At the HSEsol level, LaY2B6 (R-3m) shows a mean density of states in a window of roughly ±0.2 eV centred on EF of 0.318 states/eV per atom.
According to PBEsol, Zn2GeAs3 (Cm) (remark: doubtful: it relaxed to a cell whose proportions differ from the given one's by over 8%) has a mean density of states in a window of roughly ±0.2 eV centred on EF of 0.354 states/eV per atom.
In experiments on unstrained LaMnGe (P4/nmm), the ordered moment is 3.58 μB (for Mn, 2 K, neutron powder diffraction). According to HSE06, LaMnGe (P4/nmm) (uniaxial [001] strain of +1%) has a mean density of states in a window of roughly ±0.2 eV centred on EF of 0.376 states/eV per atom, a spin polarization ratio near the Fermi energy of -54.69 % and a largest local spin magnetic moment μ_spin of 3.982 μ_B.
According to LDA, CTe2 (Cmce) (at 4 GPa) has a mean density of states in a window of roughly ±0.2 eV centred on EF of 0.257 states/eV per atom, a G_Hill of 15.27 GPa and an isotropic Young's modulus in the Voigt–Reuss–Hill (VRH) scheme of 38.53 GPa.
According to PBEsol, TcCuF6 (R-3) (-0.75% biaxial strain in the (0001) plane) (remark: doubtful: the average over energy may be far from the value at the Fermi level itself, and can even change the other way) has a mean density of states in a window of roughly ±0.2 eV centred on EF of 1.504 states/eV per atom.
According to MS-B86bl, Zr4SnC2Sb (P-6m2) (at 6 GPa) has a mean density of states in a window of roughly ±0.2 eV centred on EF of 0.434 states/eV per atom.
According to r2SCAN, TiMnPd6 (P4/mmm) has a mean density of states in a window of roughly ±0.2 eV centred on EF of 0.737 states/eV per atom, a spin polarization ratio near the Fermi energy of -4.79 % and a largest local spin magnetic moment μ_spin of 4.188 μ_B.
At the LDA level, Sc5Bi4Se (Immm) shows a mean density of states in a window of roughly ±0.2 eV centred on EF of 0.327 states/eV per atom.
At the PBEsol+SOC level, USn (P4/mmm) shows a mean density of states in a window of roughly ±0.2 eV centred on EF of 2.274 states/eV per atom, a largest local spin magnetic moment μ_spin of 1.674 μ_B and a largest orbital moment magnitude on any atom of 0.940 μ_B.
According to r2SCAN+D3(BJ), indium monoselenide (I4/mmm) (biaxial ε∥ = +1%, (001) plane) has a mean density of states in a window of roughly ±0.2 eV centred on EF of 0.040 states/eV per atom.
According to r2SCAN, Sc2ZrCo3 (P4/mmm) (remark: doubtful) has a mean density of states in a window of roughly ±0.2 eV centred on EF of 0.378 states/eV per atom, a spin polarization ratio near the Fermi energy of 44.34 %, a G_Hill of 69.27 GPa, an isotropic Young's modulus in the Voigt–Reuss–Hill (VRH) scheme of 172.2 GPa, a second-order elastic constant C11 of 216.2 GPa and a second-order elastic constant C12 of 63.10 GPa.
At the LDA level, tetra-auricupride (AuCu) (biaxial ε∥ = -4.5%, (100) plane) shows a mean density of states in a window of roughly ±0.2 eV centred on EF of 0.264 states/eV per atom and a Fermi-surface average of vF of 11.64 10⁵ m/s.
According to r2SCAN+SOC, La3Ru2Zn4 (C2/m) has a mean density of states in a window of roughly ±0.2 eV centred on EF of 0.541 states/eV per atom.
At the optPBE-vdW level, TiPtGeSi (Pmn21) shows a mean density of states in a window of roughly ±0.2 eV centred on EF of 0.486 states/eV per atom.
According to LDA, NiAgPd2In2 (P3m1) has a mean density of states in a window of roughly ±0.2 eV centred on EF of 0.449 states/eV per atom.
At the PBEsol level, V2Au (C2/m) shows a mean density of states in a window of roughly ±0.2 eV centred on EF of 0.986 states/eV per atom, a G_Hill of 62.35 GPa, an isotropic Young's modulus in the Voigt–Reuss–Hill (VRH) scheme of 168.7 GPa, an isotropic Poisson ratio (VRH) of 0.353, a polycrystalline longitudinal sound velocity of 4.872 km/s and a speed of sound (shear waves, polycrystal) of 2.322 km/s.
According to N12, Pd4Ag3Al (I4/mmm) has a mean density of states in a window of roughly ±0.2 eV centred on EF of 0.233 states/eV per atom.
According to LDA, Sc3SiS2 (Immm) (biaxial ε∥ = -1%, (001) plane) has a mean density of states in a window of roughly ±0.2 eV centred on EF of 0.321 states/eV per atom.
At the GFN1-xTB (tight binding) level, Zr3Se (Cmcm) (uniaxial [010] strain of +1.5%) shows a mean density of states in a window of roughly ±0.2 eV centred on EF of 3.131 states/eV per atom.
At the LDA level, InGa4As3Sb2 (R3m) shows a mean density of states in a window of roughly ±0.2 eV centred on EF of 0.029 states/eV per atom.
At the r2SCAN level, Ag3HgSe2 (R32) shows a mean density of states in a window of roughly ±0.2 eV centred on EF of 0.169 states/eV per atom.
According to LDA (VWN), LiAu4 (Immm) has a mean density of states in a window of roughly ±0.2 eV centred on EF of 0.286 states/eV per atom.
According to rSCAN, Mo2Ga2C (P63/mmc) (uniaxial [0001] strain of +1.6%) has a mean density of states in a window of roughly ±0.2 eV centred on EF of 0.390 states/eV per atom.
At the r2SCAN level, VWZn (P3m1) (biaxial ε∥ = -2%, (11-20) plane) shows a mean density of states in a window of roughly ±0.2 eV centred on EF of 0.647 states/eV per atom, a Fermi-surface average of vF of 3.248 10⁵ m/s, an energy relative to the unstrained structure of 14.91 meV per atom and a mean in-plane stress σ∥ (positive = tensile) of -8.911 GPa.
According to PBEsol, ZrTi2Si2 (P4/mbm) (uniaxial [001] strain of -1%) has a mean density of states in a window of roughly ±0.2 eV centred on EF of 0.764 states/eV per atom, an energy relative to the unstrained structure of 0.747 meV per atom and a uniaxial stress σ (positive in tension) of -1.590 GPa.
At the vdW-DF-cx level, Cd2HgSeTe2 (Imm2) shows a mean density of states in a window of roughly ±0.2 eV centred on EF of 0.425 states/eV per atom.
At the r2SCAN level, Ca6Cd2N (Fm-3m) (biaxial ε∥ = +1%, (111) plane) shows a mean density of states in a window of roughly ±0.2 eV centred on EF of 0.713 states/eV per atom, an energy relative to the unstrained structure of 1.259 meV per atom and a mean in-plane stress σ∥ (positive = tensile) of 0.696 GPa.
At the r2SCAN level, In2CuTiS4 (Amm2) shows a mean density of states in a window of roughly ±0.2 eV centred on EF of 0.592 states/eV per atom.
At the optPBE-vdW level, CaMgIn2Al (I-4m2) shows a mean density of states in a window of roughly ±0.2 eV centred on EF of 0.257 states/eV per atom.
At the r2SCAN level, Ge4SSeTe2 (I-42m) shows a mean density of states in a window of roughly ±0.2 eV centred on EF of 0.381 states/eV per atom.
According to mTASK, chrome carbide (Cmcm) has a mean density of states in a window of roughly ±0.2 eV centred on EF of 0.650 states/eV per atom.
According to r2SCAN+SOC, Cu2GeSTe2 (Imm2) ([100]–[010] shear strain: +1.5%) has a mean density of states in a window of roughly ±0.2 eV centred on EF of 0.234 states/eV per atom.